{"formula": "ScYAl2As4", "sg": "I4/mmm", "xc": "SevenNet-0 (machine-learned potential)", "remark": "without LO-TO splitting", "top optical phonon [cm⁻¹]": 220}
{"formula": "Al4AsP3", "sg": "P-43m", "xc": "GFN1-xTB (tight binding)", "remark": "without LO-TO splitting", "top optical phonon [cm⁻¹]": 380}
{"formula": "NiAs2", "sg": "C2/c", "xc": "PET-OMAD-S (machine-learned potential)", "remark": "without LO-TO splitting", "top optical phonon [cm⁻¹]": 318}
{"formula": "Mo2Se3Te", "sg": "P3m1", "case": "-1.5% uniaxial strain along [11-20]", "xc": "optB88-vdW", "remark": "without LO-TO splitting", "top optical phonon [cm⁻¹]": 328}
{"formula": "RuSb4", "sg": "P2_1/c", "xc": "PET-MAD-S 1.6 (machine-learned potential)", "remark": "without LO-TO splitting", "top optical phonon [cm⁻¹]": 210}
{"formula": "SnSi2", "sg": "Imm2", "xc": "DFT-PBEsol", "remark": "without LO-TO splitting", "top optical phonon [cm⁻¹]": 464}
{"formula": "wurtzite indium phosphide", "xc": "DFT-PBE", "remark": "without LO-TO splitting", "top optical phonon [cm⁻¹]": 314, "observed": "InP (zinc blende (B3), F-43m): highest zone-centre phonon = 306.9 cm⁻¹ (confocal micro-Raman)"}
{"formula": "Zr2CS2", "sg": "I4/mmm", "xc": "PBE+D3(BJ)", "remark": "without LO-TO splitting", "top optical phonon [cm⁻¹]": 522}
{"formula": "Ga4BAs5", "sg": "R3m", "xc": "PET-OMAD-S (machine-learned potential)", "remark": "without LO-TO splitting", "top optical phonon [cm⁻¹]": 619}
{"formula": "BiSbSe2Te", "sg": "R3m", "xc": "DFT (LDA)", "remark": "without LO-TO splitting", "top optical phonon [cm⁻¹]": 181, "observed": "highest zone-centre phonon = 186.6 cm⁻¹ (5 K, polarised Raman scattering)"}
{"formula": "TaAsCl", "case": "sheet", "xc": "DFT-PBEsol", "remark": "without LO-TO splitting", "top optical phonon [cm⁻¹]": 311}
{"formula": "ordered Hf0.5Zr0.5C", "sg": "P4/mmm", "xc": "DFT-PBE", "remark": "without LO-TO splitting", "top optical phonon [cm⁻¹]": 549}
{"formula": "B5P3As2", "sg": "R3m", "case": "-1.5% uniaxial strain along [0001]", "xc": "DFT-PBEsol", "remark": "without LO-TO splitting", "top optical phonon [cm⁻¹]": 814}
{"formula": "SrNi2As2", "sg": "I4/mmm", "xc": "PET-MAD-S 1.6 (machine-learned potential)", "remark": "without LO-TO splitting", "top optical phonon [cm⁻¹]": 240}
{"formula": "stannite copper cadmium tin selenide", "case": "biaxially strained by -0.8% in the (001) plane", "xc": "DFT-PBEsol", "remark": "without LO-TO splitting", "top optical phonon [cm⁻¹]": 226}
{"formula": "cubic Laves phase HfV2", "xc": "DFT-PBEsol", "remark": "without LO-TO splitting", "top optical phonon [cm⁻¹]": 272}
{"formula": "YScGaN3", "sg": "Pm", "xc": "MACE-MPA-0 (machine-learned potential)", "remark": "without LO-TO splitting", "top optical phonon [cm⁻¹]": 588}
{"formula": "CaMnSe2", "sg": "I4_1/amd", "xc": "DFT-PBE", "remark": "without LO-TO splitting", "top optical phonon [cm⁻¹]": 241}
{"formula": "CdZn3S3Se", "sg": "Cm", "xc": "DFT-PBE", "remark": "without LO-TO splitting", "top optical phonon [cm⁻¹]": 306}
{"formula": "NbMnCoAl", "sg": "F-43m", "case": "biaxially strained by -0.5% in the (001) plane", "xc": "PW91", "remark": "without LO-TO splitting", "top optical phonon [cm⁻¹]": 326}
{"formula": "TaSiC2", "sg": "P6_3mc", "xc": "PET-OMAD-S (machine-learned potential)", "remark": "without LO-TO splitting", "top optical phonon [cm⁻¹]": 744}
{"formula": "Hf3N2S3", "sg": "P-62m", "xc": "PET-OMAD-S (machine-learned potential)", "remark": "without LO-TO splitting", "top optical phonon [cm⁻¹]": 462}
{"formula": "antifluorite potassium sulfide", "xc": "DFT (LDA)", "remark": "without LO-TO splitting", "top optical phonon [cm⁻¹]": 182}
{"formula": "delta-tungsten mononitride", "case": "biaxially strained by -1.5% in the (0001) plane", "xc": "DFT-r2SCAN", "remark": "without LO-TO splitting", "top optical phonon [cm⁻¹]": 487}